TaNbRu6 (P4/mmm), +0.75% uniaxial strain parallel to [100]
functional: PET-OMat-S (machine-learned potential)
energy relative to the unstrained cell: 0.487 meV/atom
uniaxial stress, positive in tension: 1.432 GPa

ScGe2SbTe5 (P3m1), ε_biax = +3% in the (0001) plane
functional: LDA (VWN)
calculated band gap: 0.32 eV

CrNbO4 (Cmmm), +1.5% uniaxial strain parallel to [010]
functional: MACE-MPA-0 (machine-learned potential)
volume: 11.5 Å³/atom

TiHfCN (Cm), -0.75% uniaxial strain parallel to [010]
functional: PBEsol
lattice constant a: 13.69 Å
lattice constant b: 3.092 Å
lattice constant c: 6.237 Å
density: 9.784 g/cm³
mean distance to the nearest neighbour: 2.164 Å
shortest distance from Ti to its first shell of neighbours: 2.121 Å

Zr4AlN3 (P6_3/mmc), in the Ti4AlN3 lattice
functional: PBEsol
calculated band gap: 0.00 eV

CuZrH6 (R-3m)
functional: PBEsol
density: 5.235 g/cm³
mean distance to the nearest neighbour: 1.852 Å
lattice constant a: 3.252 Å
lattice constant c: 16.70 Å
mean distance from the Cu site to its 8 nearest neighbours: 1.902 Å

CsYTi2O6 (P4/mmm), in the CsLaTi2O6 lattice
functional: PBE
mean distance to the nearest neighbour: 2.140 Å
mean distance from the Y site to its 12 nearest neighbours: 2.685 Å

W2MoTaS8 (P-6m2)
functional: GFN1-xTB (tight binding)
density of states within about 0.4 eV of the Fermi level: 0.242 states/eV per atom
shear modulus (Hill average): 28.74 GPa
Young's modulus (Hill average): 74.43 GPa
elastic constant C11: 177.0 GPa
elastic constant C12: 43.64 GPa
elastic constant C13: 13.77 GPa

La2RuAlO6 (P4/mmm), at 5 GPa
functional: PBE
volume: 11.6 Å³/atom

WO3 (Pm-3m), +0.5% biaxial strain in the (001) plane
functional: r2SCAN
remark: doubtful
mean electron effective mass: 0.26 m_e
measured: unstrained WO3 (P21/c): electron mass 0.9 m_e (298 K, approximate value)

BiTeCl (P6_3mc), ε_biax = +1.5% in the (0001) plane
functional: GW (G₀W₀@PBE)
calculated smallest direct gap: 1.604 eV
measured: unstrained BiTeCl (polar hexagonal layered, P63mc): band gap 0.7 eV (optical spectroscopy)

SnMgSSe (Pmm2)
functional: PBEsol
calculated band gap: 0.00 eV

alabandite (MnS), ε_biax = +1.2% in the (001) plane
functional: PBE
remark: not the ground state
volume: 16.9 Å³/atom
measured: unstrained MnS (Fm-3m): volume 17.82 Å³/atom (diffraction)

Sr2HfZrO6 (P4/mbm), ε_biax = +1.2% in the (001) plane
functional: PBE
energy relative to the unstrained cell: 3.341 meV/atom
mean in-plane stress, positive in tension: 3.300 GPa

WS2, two-dimensional structure
functional: HSE06+SOC
electron affinity: 3.67 eV

SiGe (Cm)
functional: PET-OMat-S (machine-learned potential)
volume: 22.0 Å³/atom

TaMoGe2Si2 (Amm2)
functional: PBEsol
density of states within about 0.2 eV of the Fermi level: 0.294 states/eV per atom

InSb (Cmcm)
functional: PBE
transverse speed of sound in a polycrystal: 1.633 km/s
elastic Debye temperature: 175.8 K
measured: InSb (F-43m): transverse speed of sound 1.91 km/s (293 K); InSb (zincblende, F-43m): Debye temperature 200 K (from elastic constants)

Li5BiO (F-43m)
functional: HSE06@PBE
calculated smallest direct gap: 0.724 eV

Hf4SSe7 (P3m1), ε_biax = +2% in the (0001) plane
functional: optB88-vdW
volume: 26.0 Å³/atom

HfSn3O8 (Cmmm)
functional: HSE06
calculated smallest direct gap: 3.598 eV

In2GaBAs4 (Pm)
functional: SevenNet-0 (machine-learned potential)
remark: without LO-TO splitting
highest zone-center phonon frequency: 545 cm-1

zincblende BP, (110) biaxial strain, ε∥ = +2.4%, ε⊥ = 0
functional: GFN1-xTB (tight binding)
energy relative to the unstrained cell: 17.26 meV/atom
mean in-plane stress, positive in tension: 9.131 GPa

TlGaPAs (Pmm2), +2% uniaxial strain parallel to [001]
functional: PET-MAD-S 1.6 (machine-learned potential)
lowest optical phonon at the zone centre (negative if imaginary): 52.14 cm⁻¹

Hf3TiN4 (R-3m), ε_biax = +1.6% in the (10-10) plane
functional: PW91
calculated band gap: 0.00 eV

InGa2PAs2 (Imm2)
functional: GFN1-xTB (tight binding)
bulk modulus: 65 GPa

CuFeC2O6 (R-3), on the lattice of MnFeC2O6
functional: PBE
remark: doubtful: the gap is so narrow that the bands may be crossed or inverted
calculated band gap: 0.07 eV

Sr2HfNbO6 (I4/m), -1.5% biaxial strain in the (100) plane
functional: PBEsol
density of states within about 0.2 eV of the Fermi level: 0.233 states/eV per atom
energy relative to the unstrained cell: 6.605 meV/atom
mean in-plane stress, positive in tension: -5.274 GPa

cubic perovskite CsMgF3, (001) biaxial strain, ε∥ = +2.4%, ε⊥ = 0
functional: PBEsol
mean distance to the nearest neighbour: 2.287 Å
shortest distance from Cs to its first shell of neighbours: 2.987 Å
longest distance from Cs to its first shell of neighbours: 3.022 Å

rhombohedral KNbO3, uniaxial [11-20] strain of +2%, laterally clamped
functional: PBEsol
energy relative to the unstrained cell: 3.221 meV/atom
uniaxial stress, positive in tension: 4.300 GPa

Mg2AgCd (Fm-3m), +1% uniaxial strain parallel to [111]
functional: LDA
volume: 18.3 Å³/atom

WMoN2 (Pmc2_1)
functional: SevenNet-l3i5 (machine-learned potential)
remark: without LO-TO splitting
highest zone-center phonon frequency: 545 cm-1